Within DFT-PBE, TiIn [P4/mmm] is found to have a lowest optical-branch frequency at the BZ center (negative for an imaginary mode) of 159.6 cm-1.
YSc$_3$GaN$_5$ [Cm, #8] was studied in DFT-PBEsol, where its mean distance between the gallium site and the 6 closest atoms equals 2.250 Å.
Ba$_2$AlNbO$_6$ [P4/mmm, #123] was studied in DFT-PBEsol, where its lowest optical-branch frequency at the BZ center (negative for an imaginary mode) equals 64.28 cm-1.
WNbS$_2$Te$_2$ [P3m1, #156] ([11-20] axis strained uniaxially by -2%) was studied in rev-vdW-DF2, where its atomic volume equals 22.6 Å³ per atom.
high cristobalite (SiO$_2$) was studied in optB88-vdW (remark: doubtful), where its directionally averaged hole effective mass (harmonic mean) equals 1.538 m_0.
Within EAM (force field), Mo$_6$PtAl [Pm-3, #200] (biaxially strained by -1.6% in the (110) plane) is found to have a strain energy per atom of 9.896 meV per atom and a direction-averaged in-plane stress σ$_{ip}$ (positive for tension) of -6.152 GPa.
IrNi$_3$Si$_4$ [R3, #146] was studied in r2SCAN+rVV10, where its formation energy equals -0.45 eV atom⁻¹.
Within MACE-MPA-0 (machine-learned potential), HfS$_2$O$_6$ [Pa-3, #205] is found to have a Hill shear modulus of 18.89 GPa, a Hill Young's modulus E$_H$ of 50.99 GPa, a C$_{11}$ of 72.13 GPa, a C$_{12}$ of 48.59 GPa and a C$_{44}$ of 25.94 GPa.
SnSi$_7$C$_8$ [Pm, #6] was studied in DFT-PBE, where its lattice parameter a equals 5.471 Å, its cell parameter along the b axis equals 3.152 Å, its lattice constant c equals 10.36 Å, its density ρ equals 3.826 g/cm³, its average nearest-neighbor distance equals 1.904 Å and its lattice angle β of the conventional cell equals 90.00 deg.
Ga$_4$TeSe$_2$S [Cm, #8] (biaxially strained by +2.4% in the (001) plane) was studied in GW (G₀W₀@PBE), where its computed smallest direct gap equals 1.296 eV.
2H-WSe$_2$ (biaxially strained by +2% in the (0001) plane) was studied in optB88-vdW, where its strain energy per atom equals 10.71 meV per atom and its direction-averaged in-plane stress σ$_{ip}$ (positive for tension) equals 4.002 GPa.
CeZr$_3$ [Pm-3m, #221] was studied in MACE-MPA-0 (machine-learned potential), where its formation energy equals 0.11 eV atom⁻¹.
Within DFT-PBEsol, HfZrO4 [I41/a] is found to have an atomic volume of 11.0 Å³ per atom.
Within revPBE, KYCuO$_3$ [Imm2, #44] is found to have a density of electronic states g(E) within roughly 0.2 eV on either side of the Fermi level of 0.158 states/eV per atom.
Within DFT-PBE, marcasite FeS$_2$ ((001) biaxial strain, ε$_∥$ = +2%, ε$_⊥$ = 0) is found to have an electron effective mass m* of 1.49 m_0.
Within DFT-r2SCAN, Ge$_3$Hf$_3$N$_8$ [P-6, #174] (biaxially strained by -1% in the (0001) plane) is found to have a lattice strain Δd/d$_0$ of the (0001) planes of 0.651 %.
Within DFT-r2SCAN, Sc$_2$AlN$_3$ [Immm, #71] (biaxially strained by -3% in the (001) plane) is found to have a lattice parameter a of 2.979 Å, a cell parameter along the b axis of 4.312 Å, a lattice constant c of 9.341 Å, a density ρ of 4.398 g/cm³, an average nearest-neighbor distance of 2.109 Å and a distance from nitrogen to the closest atom in its first coordination shell of 2.072 Å.
When Al0.5In0.5P (alloy, F-43m) is measured, the smallest direct gap is 2.61 eV (film, 6e+17 carriers per cm³, p-type cladding layer in laser structure, photoreflectance). Within DFT-PBEsol, InAlP$_2$ [P-4m2, #115] (uniaxial [001] strain of +2.4%, laterally clamped) is found to have a computed energy band gap of 1.47 eV.
Within DFT-PBEsol, LiDy$_4$ReCd$_2$ [R-3m, #166] is found to have a formation energy of -0.06 eV atom⁻¹.
AuC$_6$ [P6/mmm, #191] was studied in optB88-vdW (remark: doubtful: it relaxed to a cell whose proportions differ from the given one's by over 8%), where its density of electronic states g(E) within roughly 0.2 eV on either side of the Fermi level equals 0.198 states/eV per atom.
Within DFT-r2SCAN, Li$_2$CrSe$_2$ [P-4m2, #115] is found to have a formation energy of -1.03 eV atom⁻¹.
ScGaN$_2$ [P4/mmm, #123] (at the lattice parameters of ScAlN$_2$) was studied in DFT-PBE, where its bulk modulus equals 247 GPa.
As measured, Ru (P63/mmc) has a volume of 13.57 Å³/atom (diffraction). hcp Ru [P63/mmc] was studied in DFT-PBEsol, where its atomic volume equals 13.3 Å³ per atom.
Within DFT (LDA), SnSiO$_4$ [P2$_1$/c, #14] ([100] axis strained uniaxially by -1%) is found to have an atomic volume of 9.7 Å³ per atom.
TiWN$_2$ [P-6m2, #187] (biaxially strained by +2% in the (0001) plane) was studied in DFT-r2SCAN, where its ⟨v$_F$⟩ equals 2.806 10⁵ m/s.
Within DFT (LDA), W2In2PGe [Amm2] is found to have an atomic volume of 18.6 Å³ per atom.
In experiments on ZrO2 (monoclinic, P21/c) at ambient pressure, the smallest direct gap is 5.3 eV (electron energy loss spectroscopy). ZrO$_2$ [Fm-3m, #225] (P = 16 GPa) was studied in DFT-HSE06, where its computed smallest direct gap equals 5.767 eV.
PbZnI$_4$ [P3m1, #156] was studied in PBE+D3(BJ), where its atomic volume equals 36.0 Å³ per atom.
In the lab, unstrained ZnO (wurtzite, P63mc) shows a band gap of 3.2 eV. ZnO ([11-20] axis strained uniaxially by +2%) was studied in GW (G₀W₀@PBE), where its computed smallest direct gap equals 1.736 eV.
Cr$_3$Re [P4/mmm, #123] was studied in PET-OMat-S (machine-learned potential), where its Hill shear modulus equals 123.6 GPa, its Hill Young's modulus E$_H$ equals 318.6 GPa, its C$_{11}$ equals 413.2 GPa, its C$_{12}$ equals 175.3 GPa, its C$_{13}$ equals 163.3 GPa and its C$_{33}$ equals 440.5 GPa.
Within DFT-PBE, Ta$_3$Te$_4$ [C2/m, #12] is found to have an atomic volume of 24.1 Å³ per atom.
Within SevenNet-l3i5+D3(BJ) (machine-learned potential), SrPbTi$_2$O$_6$ [I-42m, #121] ([001] axis strained uniaxially by +3%) is found to have a strain energy per atom of 7.224 meV per atom and a tension-positive uniaxial stress of 6.166 GPa.